r2SCAN predicts that the (001) surface of AgNiO2 (C2/c) (9.9 Å film) has a DOS within ~0.2 eV of EF of 0.127 states/eV per atom, a DOS spin polarization near EF of 95.28 % and a largest on-site spin moment of 0.900 Bohr magnetons. r2SCAN gives an Ir_{Si} center in CaF2-type CoSi2 (1 in 32) a DOS within ~0.4 eV of EF of 0.340 states/eV per atom. SevenNet-0 (machine-learned potential) gives HfRhNiSn (110) (F-43m, No. 216) (9.0 Å film) a surface energy per unit area of 0.89 J/m². r2SCAN gives a Fe_{Ir} center in IrAg2Zn5 (C2/m, No. 12) (1 in 4) a DOS within ~0.4 eV of EF of 0.287 states/eV per atom, a DOS spin polarization near EF of -1.78 % and a largest on-site spin moment of 2.722 Bohr magnetons. HSE06 gives double perovskite Ca2ScOsO6 (010) (8.4 Å film) (remark: not the ground state) an average nearest-neighbor distance of 1.995 Å, a slab thickness d between the centres of the outermost atoms of 7.450 Å and a minimum interatomic distance of 1.835 Å. PBEsol predicts that Mn3Ga2Al (Cmmm, No. 65) has an E_f of -0.18 eV per atom. PBEsol predicts that a Cu_{Al} center in Fe3Ni4Al (C2/m, No. 12) (1 in 4) has a substitution energy E_sub of 1.31 eV. HSE12s gives SrMgPd4Sn2 (11-20) (R-3m, No. 166) (11.3 Å film) (remark: doubtful) a DOS within ~0.2 eV of EF of 0.380 states/eV per atom. In experiments on bulk Mo2C (Pbcn), the band gap is 0 eV (a metal, no gap). r²SCAN+SOC gives the (110) surface of Mo2C (Pbcn) (7.4 Å film) a calculated Eg of 0.00 eV. DSH gives MgLa2O4 (Cmce, No. 64) a calculated maximum bandgap in the neighbourhood of the Fermi energy of 5.796 eV and a calculated energy separation between the highest filled and lowest empty states of 5.796 eV. r²SCAN+D3(BJ) predicts that ordered In0.2Ga0.4Al0.4P (100) (I-4m2, No. 119) (3.9 Å film) has an ionization potential of 5.67 eV. r²SCAN+rVV10 gives a Mn_{Sn} center in berndtite (SnS2) (P-3m1, No. 164) (1 in 9) a substitution energy E_sub of -0.48 eV. PBEsol predicts that a Li_{Pd} center in ErPdCu4 (F-43m, No. 216) (1 in 4) has a DOS within ~0.4 eV of EF of 1.129 states/eV per atom, a DOS spin polarization near EF of -58.24 %, a M_tot per cell of 10.56 Bohr magnetons and a largest on-site spin moment of 2.619 Bohr magnetons. PBEsol predicts that the (010) surface of CdHg4S5 (Cm) (8.3 Å film) has an ionization potential of 5.63 eV. r2SCAN predicts that Pb3Sn2Se5 (Immm, No. 71) (remark: doubtful: the gap is so narrow that the bands may be crossed or inverted) has a calculated smallest valence-to-conduction band gap at the same k-point of 0.143 eV. r²SCAN+D3(BJ)-ATM predicts that a 2D sheet of Zr3TaS8 (R-3m, No. 166) (2 layers) has a cleaving energy of 0.29 J/m².